According to PBEsol+D3, In4Sn2GaBi [P-4m2] has an electronic density of states near the Fermi level (within about 0.4 eV) of 0.498 states/eV per atom.
At the r2SCAN meta-GGA level, neutral V(Se) (next to 4 Mo) in Chevrel-phase NaMo6Se8 (30-atom cell) shows an average outward relaxation of the first-neighbor shell around the defect of 0.083 Å and a largest displacement magnitude among host-lattice atoms of 0.384 Å.
According to HSE06 hybrid DFT, Rh2CuNiAl2 [Fmm2] has an electronic density of states near the Fermi level (within about 0.4 eV) of 0.355 states/eV per atom.
According to r2SCAN meta-GGA, the (010) surface of TeSe [P2_12_12_1] (6.6 Å film) (remark: doubtful: it includes the strain energy of another functional's geometry) has a γ_surf of 0.02 J m-2.
According to HSE06 hybrid DFT, the (0001) surface of Ca3Sn [P6_3/mmc] (11.1 Å film) has an electron work function of 3.14 eV.
According to HSE06 hybrid DFT, the (11-20) surface of HfTi2C2 [R-3m] (4.7 Å film) (remark: doubtful: it includes the strain energy of another functional's geometry) has a γ_surf of 3.04 J m-2.
According to r2SCAN meta-GGA, neutral V(Cr) (site 2 of 3) in KCr5Se8 [C2/m] (28-atom cell) (remark: doubtful: the moment doesn't fit the electron count, so bands are partly filled on this k-mesh) has a total spin magnetic moment of the cell of 24.2 Bohr magnetons and a max. atomic spin moment ms of 3.075 Bohr magnetons.
At the PBEsol+DMFT level, the (110) surface of Ta2WMo [P4/mmm] (4.5 Å film) shows a largest lasting magnetic moment of any d shell in the paramagnetic regime of 0.183 Bohr magnetons, a largest instantaneous d-electron local moment of 1.784 Bohr magnetons and an effective mass enhancement of 1.052.
At the HSE06 hybrid DFT level, Br(Se) in Cu3AsSe4 [I-42m] (1 in 16) shows an electronic density of states near the Fermi level (within about 0.4 eV) of 0.238 states/eV per atom.
According to HSE06 hybrid DFT, the (100) surface of Ni5Zn2As [I4/mmm] (3.6 Å film) (remark: doubtful: it includes the strain energy of another functional's geometry) has a γ_surf of 1.61 J m-2.
According to PBEsol+D3(BJ)-ATM, Au2Cu [I4/mmm] has an electronic density of states near the Fermi level (within about 0.4 eV) of 0.277 states/eV per atom.
According to HSE06 hybrid DFT, the (11-20) surface of Mg2STe [R3m] (10.6 Å film) has a theoretical band gap of 3.06 eV.
At the DFT (PBEsol) level, Ca3InO [Pm-3m] shows an electronic density of states near the Fermi level (within about 0.4 eV) of 0.550 states/eV per atom.
According to optB88-vdW, Y substituting for Pb in alpha-PbO [P4/nmm] (1 in 16) (remark: doubtful: the moment doesn't fit the electron count, so bands are partly filled on this k-mesh) has a theoretical maximum gap around the Fermi energy of 1.444 eV and a theoretical HOMO-LUMO gap of 0.000 eV. When undoped PbO (tetragonal alpha-PbO, P4/nmm) is measured, the band gap is 1.9 eV (optical measurement).
At the r2SCAN+SOC level, C(N) (site 3 of 4) in Zr3Ti5N8 [R-3m] (4.17% C) shows an electronic density of states near the Fermi level (within about 0.4 eV) of 0.370 states/eV per atom.
At the vdW-DF2 level, the (100) surface of Y2IrNiAl [Imm2] (8.3 Å film) (remark: doubtful: it includes the strain energy of another functional's geometry) shows a γ_surf of 1.16 J m-2.